Simulation summary

Task: estimate the DFT (r2SCAN) result for Sc2InN3 (#71) (-3.6% uniaxial strain along [100]).
Answer: calculated energy gap 1.33 eV

Task: estimate the DFT (PBE) result for Au2CuSn3 (#193) (+2% biaxial strain in the (0001) plane).
Answer: density of states N(E) averaged over approximately EF ± 0.4 eV 0.391 states/eV per atom, energy relative to the unstrained structure 7.660 meV/atom and mean biaxial stress (tension positive) 2.525 GPa

When Ta2O5 (Pmmm) is measured, the volume is 12.73 Å³/atom (diffraction).
Task: estimate the DFT (PBEsol) result for Ta2O5 (#55).
Answer: average volume per atom 17.4 Å³ per atom

When ZrSiO4 (I41/amd) is measured, the volume is 10.99 Å³/atom (diffraction).
Task: estimate the DFT (r2SCAN) result for ZrSiO4 (#164).
Answer: average volume per atom 22.4 Å³ per atom

In experiments on SrZrO3 (Pnma), the Poisson's ratio is 0.25. In experiments on SrZrO3 (perovskite, Pnma), the Young's modulus is 170 GPa.
Q: What does rigid-ion Morse (force field) give for SrZrO3 (#127)?
A: The Voigt–Reuss–Hill shear modulus is 98.87 GPa, the Young's modulus (Voigt–Reuss–Hill average) is 246.7 GPa, the E − E(Pnma) is 6.22 meV/atom, the Hill-averaged Poisson ratio is 0.248, the polycrystalline longitudinal sound velocity is 7.433 km s⁻¹ and the vt (polycrystal) is 4.305 km s⁻¹.

Q: What does DFT (PBEsol) give for a sheet of RuFeBr6 (remark: doubtful)?
A: The WF is 5.74 eV.

Q: What does hybrid DFT (HSE06) give for Al4Se3S (P3m1) (on the lattice of Ga4Se3S)?
A: The calculated energy gap is 1.64 eV.

Q: What does DFT (LDA) give for ordered Mg0.5Cd0.5Se (#160)?
A: The formation energy from the elements is -0.87 eV per atom.